DFT results

Crystal & Space group & System & measured & Functional & Remark & Result \\
\hline
RbNaFe2O4 & No. 4 & - & - & DFT-r2SCAN & - & maximum magnetic moment on an individual atom 3.51 μ_B; saturation magnetization 0.00 T; lowest energy among non-FM spin configurations, referenced to FM -456 meV per magnetic atom \\
MnRuF6 & R-3 & - & - & r²SCAN+U & - & density 4.23 g/cm^3; signed distance to the hull of all other phases (positive above) -60 meV per atom \\
Na3TiCl6 & No. 51 & - & - & DFT-r2SCAN & - & total magnetic moment per atom 0.10 μB per atom \\
Mn2ZnGe & No. 123 & - & - & DFT-r2SCAN & - & maximum magnetic moment on an individual atom 3.51 μ_B; saturation magnetization 0.00 T; modulus of the electron spin polarization P(EF) 0.0 %; lowest energy among non-FM spin configurations, referenced to FM -91 meV per magnetic atom \\
RhTe6Br3 & R-3c & no spin & - & DFT-PBE & - & volume 31.1 Å3/atom \\
RbTiCl3 & No. 221 & - & - & r²SCAN+U+rVV10 & - & maximum magnetic moment on an individual atom 1.56 μ_B; saturation magnetization 0.00 T; lowest energy among non-FM spin configurations, referenced to FM -34 meV per magnetic atom \\
SmMnCoSiC & No. 12 & - & - & DFT-PBEsol & 4f moments left out & total magnetic moment per atom 0.00 μB per atom \\
BaFeSiO4 & No. 9 & - & - & r²SCAN+U & - & density 4.46 g/cm^3; signed distance to the hull of all other phases (positive above) 16 meV per atom \\
Li3H(NH2)2 & No. 1 & - & - & DFT-r2SCAN & - & volume 8.7 Å3/atom \\
AlSbO4 & No. 65 & - & - & AFQMC on cohesion (against r²SCAN) & - & auxiliary-field quantum Monte Carlo correction to the cohesive energy 0.01 eV/atom \\
BaAgSeF & No. 129 & - & - & r²SCANh & - & ΔHf -2.33 eV/atom \\
Rb2YIO6 & No. 225 & - & - & DFT-PBE & - & volume 14.9 Å3/atom \\
Ta2W & I4/mmm & - & - & DFT-r2SCAN & - & elastic shear modulus 62 GPa; modulus of elasticity in tension 171 GPa \\
MnCoSi & No. 164 & - & MnCoSi (Pnma): volume 12.34 Å³/atom (diffraction) & r²SCAN+rVV10 & - & volume 10.8 Å3/atom \\
CsFe2Sb2O7 & P1 & - & - & r²SCAN+U & - & calculated band gap Eg 1.01 eV \\
Rb3VNF5 & No. 87 & - & - & r²SCAN+U & - & calculated band gap Eg 1.50 eV \\
LiOsWO6 & No. 102 & - & - & r²SCAN+rVV10 & - & ΔHf -1.87 eV/atom \\
Ca2Pb & No. 225 & - & - & DFT-r2SCAN & - & density 4.37 g/cm^3; signed distance to the hull of all other phases (positive above) 16 meV per atom; crystal binding energy relative to isolated atoms 3.03 eV/atom \\
Rh2MnAl & Fm-3m & - & - & DFT-PBE & - & calculated band gap Eg 0.00 eV \\
Na2LiTaO4 & No. 13 & - & - & DFT-PBE & - & total magnetic moment per atom 0.00 μB per atom \\
IrVO4 & Cmcm & - & - & r²SCAN+U & - & density 6.88 g/cm^3; signed distance to the hull of all other phases (positive above) 64 meV per atom \\
LiVO2 & P-1 & - & - & r²SCAN+U & - & maximum magnetic moment on an individual atom 1.48 μ_B; saturation magnetization 0.00 T; lowest energy among non-FM spin configurations, referenced to FM -59 meV per magnetic atom \\
TaBeB2 & No. 62 & - & - & DFT-r2SCAN & - & total magnetic moment per atom 0.00 μB per atom \\
Na3LiRe4O16 & No. 1 & - & - & DFT-HSE06 & - & calculated smallest direct band-gap energy Eg,dir 6.06 eV; calculated band-gap energy (incl. SOC) 6.04 eV; density 3.99 g/cm^3; signed distance to the hull of all other phases (positive above) 3 meV per atom \\
Ni4SnGe2Si & Pm & - & - & DFT-r2SCAN & - & density 7.89 g/cm^3; signed distance to the hull of all other phases (positive above) 86 meV per atom; crystal binding energy relative to isolated atoms 4.53 eV/atom; density of states at the Fermi level 0.33 per eV per atom \\
RbBiTi2O6 & R3m & - & - & r²SCAN+rVV10 & - & total magnetic moment per atom 0.00 μB per atom \\
Cu2HfS2Cl2 & No. 164 & - & - & r²SCAN+rVV10 & - & volume 19.9 Å3/atom \\
BHS & No. 148 & - & - & DFT-r2SCAN & - & density 2.20 g/cm^3; crystal binding energy relative to isolated atoms 4.18 eV/atom \\
double perovskite Ba2CaReO6 & No. 225 & - & volume 14.66 Å³/atom (diffraction) & DFT-PBE & - & volume 15.0 Å3/atom \\
Ni2O3 & R-3c & - & - & r²SCAN+U & - & lowest energy among non-FM spin configurations, referenced to FM 36 meV per magnetic atom \\
Al2Se3 & No. 62 & - & Al2Se3 (phase not stated): cohesive energy 3.93 eV per atom (heats of formation); Al2Se3 (α): density 3.91 g/cm³ & r²SCAN+rVV10 & - & density 3.74 g/cm^3; signed distance to the hull of all other phases (positive above) 30 meV per atom; crystal binding energy relative to isolated atoms 4.08 eV/atom \\
Y4Ag4O9 & No. 6 & - & - & DFT-r2SCAN & - & maximum magnetic moment on an individual atom 0.73 μ_B; saturation magnetization 0.00 T; lowest energy among non-FM spin configurations, referenced to FM -11 meV per magnetic atom \\